Simulation summary

rev-vdW-DF2 run on Te4O9 [R-3] finished: lattice constant a = 9.401 Å, lattice constant c = 14.39 Å [experiment: a = 9.32, c = 14.486 Å (diffraction)]
PET-MAD-S 1.6+D3(BJ) (machine-learned potential) run on Rb2ZrCl4Br2 [I4/m] finished: shear modulus (Hill average) = 6.77 GPa, Young's modulus (Hill average) = 17.63 GPa, elastic constant C11 = 26.59 GPa, elastic constant C12 = 6.20 GPa, elastic constant C13 = 11.71 GPa, elastic constant C33 = 20.95 GPa
HSE06 hybrid DFT run on Pt2AgGa intermetallic [P4/mmm, No. 123], Ga-site Ge (Ge_Ga), 1 of 8 replaced finished: density of states within about 0.4 eV of the Fermi level = 0.206 states/eV per atom
r2SCAN meta-GGA run on BaNbRhAs2 [I-4m2], (100) surface, 10.2 Å film finished: surface energy = 1.25 J/m²
r2SCAN meta-GGA run on orthorhombic CsO4I finished: volume = 21.2 Å³ per atom [experiment: volume = 21.20 Å³/atom (diffraction)]
DFT (PBEsol) run on Zr4V2C3N3 [P3m1, No. 156], vanadium-site Co (Co_V) (next to 6 N), 1 of 6 replaced finished: density of states within about 0.4 eV of the Fermi level = 0.343 states/eV per atom, spin polarisation near the Fermi level = -2.49 %, largest spin moment on one atom = 1.752 μB
r2SCAN meta-GGA run on tin germanide (SnGe3) [R3m, No. 160], (11-20) surface plane, H-passivated thin film, t = 4.2 Å finished: ionization potential = 5.04 eV
r2SCAN meta-GGA run on Ge7S2Se3Te2 [Cm, No. 8] finished: lattice constant a = 7.649 Å, lattice constant b = 3.970 Å, lattice constant c = 22.78 Å
DFT (PBEsol) run on W7Mo5 [C2/m] finished: bulk modulus = 306 GPa
DFT (PBEsol) run on CaMn4Ge6 [I-42m] finished: volume = 15.8 Å³ per atom
optB88-vdW run on AuAg3In8 [Pm-3m] (remark: doubtful: it includes the strain energy of another functional's geometry) finished: formation energy = -0.04 eV per atom
DFT (PBEsol) run on calcium bismuth oxide (CaBi2O4) [C2/m, No. 12] finished: shear modulus (Hill average) = 30.85 GPa, Young's modulus (Hill average) = 77.67 GPa, Poisson's ratio (Hill average) = 0.259, longitudinal speed of sound in a polycrystal = 3.621 km/s, transverse speed of sound in a polycrystal = 2.065 km/s, elastic Debye temperature = 265.1 K
r2SCAN meta-GGA run on gadolinium aluminate (GdAlO3) [Imma, No. 74], neutral Al vacancy (V_Al), supercell of 40 atoms (remark: doubtful: the cells may be in different spin or electronic states, so their differences needn't come from the stated change) finished: net spin moment of the cell = 59 μB
r2SCAN+D3(BJ)+SOC run on copper aluminum ditelluride (CuAlTe2) [Pm, No. 6] finished: volume = 26.2 Å³ per atom
DFT (PBEsol) run on Ti4WRu3 intermetallic [P4/mmm, No. 123], (110) surface plane, d_slab = 4.3 Å finished: theoretical band gap = 0.00 eV
r2SCAN meta-GGA run on Nb2W2Mo intermetallic [Fmm2, No. 42], (110) surface plane, d_slab = 9.1 Å finished: work function = 3.99 eV